We ran r2SCAN meta-GGA on a F interstitial defect (F_i) in NbAsTe (space group Immm) (remark: with the framework broken) and found that its binding energy of a single interstitial F atom is 1.37 eV.

When AgCu3Ga4Te8 (silver copper gallium telluride) (space group P1) is calculated with r²SCAN+rVV10, the K0 is 56 GPa.

Experimentally, HoVO3 (Pnma) has a volume of 11.35 Å³/atom (diffraction). When HoVO3 (holmium vanadium oxide) (space group Pnma) is calculated with r²SCAN+rVV10, the volume per atom is 11.0 Å3/atom.

When intermetallic Mn11Pb8 (space group Pnma) is calculated with r2SCAN meta-GGA, the volume per atom is 21.2 Å3/atom.

When Hg3In2Se6 (space group R3) is calculated with r²SCAN+rVV10, the mass per unit volume is 6.82 g/cm^3, the formation energy ΔEcp relative to the most competing phases is 22 meV/atom and the E_coh is 2.58 eV atom⁻¹.

We ran r2SCAN meta-GGA on Ti3V2Ge3 (space group P63/mcm) and found that its volume per atom is 15.1 Å3/atom.

We ran DFT (PBEsol) on a Ba2ZnTeO6(100) slab (space group Fm-3m) and found that its surface energy is 1.08 J/m^2.

We ran r2SCAN meta-GGA on a (121) slab of BaRh5P2 (barium rhodium phosphide) (space group Immm) and found that its surface energy is 1.36 J/m^2.

We ran r2SCAN meta-GGA on intermetallic Ti2Ta3Mo4 (space group I4/mmm) and found that its mass per unit volume is 11.36 g/cm^3, its formation energy ΔEcp relative to the most competing phases is 30 meV/atom, its E_coh is 6.33 eV atom⁻¹ and its N(EF) is 0.81 per eV per atom.

When Sm2Ga3Ge (samarium gallium germanide) (space group Pmm2) is calculated with r²SCAN+rVV10 (remark: 85% if the elements aren't told apart), the proportion of the equilibrium particle surface occupied by the dominant facet type is 56 %.

When Zr3Tc3SiP2 (space group P-62m) is calculated with r2SCAN meta-GGA, the magnetic moment is 0.00 μB/atom.

We ran r2SCAN meta-GGA on a neutral N vacancy (Vac_N) in TiVN2 (titanium vanadium nitride) (space group P4/mmm) (N-rich) and found that its formation enthalpy is 2.40 eV.

When RaPt5Si12 (radium platinum silicide) (space group C2/m) is calculated with r2SCAN meta-GGA, the magnetic moment is 0.00 μB/atom.

We ran r²SCAN, against HSE06's band edges on Ni on Al's site in Ag2Al2SeS3 (space group C2) and found that its acceptor level position above Ev is 1.23 eV and its deepest defect transition level, from the nearer of the VBM and CBM is 1.23 eV.

We ran r²SCAN+rVV10 on a Cr3Si-type Nb3Rh(100) slab and found that its surface energy is 2.96 J/m^2.

When intermetallic HgPb3 (space group P4/mmm) is calculated with r2SCAN meta-GGA, the K0 is 43 GPa.

We ran r2SCAN meta-GGA on β-FeP4 and found that its formation energy per atom is -0.35 eV atom⁻¹.

We ran HSE06 hybrid DFT on CaV3O8 (calcium vanadium oxide) (space group C2/m) (remark: the magnetic order is undecided) and found that its magnetic moment is 0.08 μB/atom.

We ran a search for surface states (r²SCAN+rVV10) on CuCdGaS3 (copper cadmium gallium sulfide) (space group Cm) and found that its theoretical in-gap extent of unoccupied surface states below the bulk CBM is 0.00 eV, its theoretical extension of filled surface states into the gap from the valence band edge is 0.00 eV and its theoretical total extent of surface states into the band gap is 0.00 eV.

When the (121) surface of Be2SnSiAs4 (space group I-4) is calculated with r²SCAN+rVV10, the surface energy is 1.07 J/m^2.

We ran PET-MAD, on a structure that it relaxed and DFT didn't on a (112) slab of Y2Ru2Si (yttrium ruthenium silicide) (space group Immm) and found that its ΔE_ads of CO (ML potential for both geometry optimisation and energy) is -2.94 eV.

We ran r2SCAN meta-GGA on MgO (space group Fm-3m) and found that its depth of the hole polaron level is 1.12 eV and its hole self-trapping energy is 0.33 eV.

We ran r2SCAN meta-GGA on an intermetallic TiW2Re(010) slab (space group Immm) and found that its work function is 4.66 eV.

We ran r2SCAN meta-GGA on an intermetallic LaNi4Zn8(110) slab (space group I4/mmm) (no spin) and found that its surface energy is 1.36 J/m^2.

We ran an optimally tuned hybrid (PBE-based) on Ba2Ag2HfSe5 (barium silver hafnium selenide) (space group C2/m) and found that its SR exact-exchange weight from optimal tuning is 36.5 % and its spatial spread of the Wannier orbital on which the hybrid functional is tuned is 2.97 Å².

When MgNb2O6 (magnesium niobium oxide) (space group Pbcn) (gap: HSE06, wavelength: 589, thickness: 500) is calculated with r2SCAN meta-GGA, the theoretical EP at the smallest direct gap is 0.00 eV.

We ran the study of adsorption in HSE06+D4 (starting from r²SCAN+rVV10's structures) on a (11-20) slab of ErBiTe3 (erbium bismuth telluride) (space group R3m) and found that its HSE06-D4 adsorption energy of CO is -0.75 eV.

We ran r2SCAN meta-GGA on the (110) surface of Mn2FeSi (space group F-43m) and found that its r²SCAN adsorption energy of H is -0.88 eV, its r²SCAN adsorption energy of S is -2.70 eV and its r2SCAN-calculated ΔΔE_ads(H − S) is 1.82 eV.

When Sb2TeS5 (space group Cmcm) is calculated with r²SCAN+D4, the sliding energy barrier is 6.65 meV/Å² and the energy barrier for interlayer sliding at the more resistant gap if two exist is 6.65 meV/Å².

When Ti4SiC2 (space group Cmcm) is calculated with r2SCAN meta-GGA, the volume per atom is 12.7 Å3/atom.

When Pt8AuSn7S8 (platinum gold tin sulfide) (space group P1) is calculated with r2SCAN meta-GGA, the K0 is 127 GPa.

We ran HSE06 hybrid DFT on Ge3TeSe2 (space group P-3m1) and found that its theoretical VBM–CBM gap is 0.00 eV.